First-principles data

1. CuBe2AlS4 (space group I-4): PBE calculated band gap 2.36 eV
2. TiAg2Cs2S4 (space group #132): HSE06 calculated band gap 2.38 eV [experiment: band gap 2.44 eV (optical absorption)]
3. Cs2RbYF6 (space group Fm-3m): HSE06 calculated band gap 8.42 eV
4. HgCsOF (space group #11): HSE06 calculated band gap 3.99 eV
5. Ca3Al (space group Fm-3m): PBE calculated band gap 0.00 eV
6. TlKCs2Cl6 (space group #225): HSEsol calculated band gap 3.82 eV
7. K2NiS2 (space group Immm): DD-r2SCANH calculated band gap 3.10 eV
8. FeGd2Te4 (space group #227): r2SCAN calculated band gap 0.00 eV
9. AgPt7B (space group #216): r2SCAN calculated band gap 0.00 eV
10. SnGeSi2S8 (space group #81): HSE06 calculated band gap 3.36 eV
11. Zn2MnAs2 (space group #25): r2SCAN+rVV10 calculated band gap 0.81 eV
12. ZnLuON (space group #156): HSE06 calculated band gap 3.16 eV
13. MnHgCs2Cl6 (space group #225): r2SCAN+rVV10 calculated band gap 0.61 eV
14. GaHg2TlSe4 (space group #23): r2SCAN calculated band gap 1.33 eV
15. TlSc2 (space group #194): PBE calculated band gap 0.00 eV
16. lanthanum cobalt oxide (space group #6): HSE06 calculated band gap 1.81 eV [experiment: LaCoO3 (R-3c): band gap 0.3 eV (at an unstated temperature, by optical conductivity)]
17. Mg2Y2N3Cl (space group #166): HSE06 calculated band gap 2.21 eV
18. RbBa2ThAs3 (space group Cc): HSE06 calculated band gap 1.17 eV
19. CsK(ClO4)2 (space group R-3m): r2SCAN+rVV10 calculated band gap 6.72 eV
20. HfB2O5 (space group #14): PBE0 calculated band gap 7.06 eV
21. PtBrCl (space group #8): r2SCAN+D4 calculated band gap 0.92 eV
22. Rb4CsF5 (space group #12): HSE06 calculated band gap 7.63 eV
23. LuB2C2 (space group #55): r2SCAN calculated band gap 0.00 eV [experiment: LuB2C2 (phase not stated): band gap 0 eV (a metal, no gap)]
24. InIrLa (space group #189): r2SCAN calculated band gap 0.00 eV
25. Dy2O3 (space group P6322): HSE06 (remark: 4f levels left out) calculated band gap 4.32 eV [experiment: Dy2O3 (Ia-3): band gap 4.8 eV]
26. anhydrous lithium hydroxide (space group #1): r2SCAN+rVV10 calculated band gap 5.27 eV
27. Bi2O3 (space group Cmc21): HSE06 calculated band gap 3.27 eV [experiment: Bi2O3 (α, monoclinic, P21/c): band gap 2.85 eV]
28. LuTlTeSe (space group #11), start: r²SCAN: GW (G₀W₀@r2SCAN) calculated band gap 2.07 eV
29. LN-type zinc tin trioxide: HSE06 calculated band gap 3.15 eV [experiment: band gap 3.4 eV]
30. NiFe3 (space group #225): PBE calculated band gap 0.00 eV
31. CsHgCl3 (space group P4/mmm): HSE06 calculated band gap 3.04 eV
32. CdCu2Sm2 (space group #127): r2SCAN (remark: 4f levels left out) calculated band gap 0.00 eV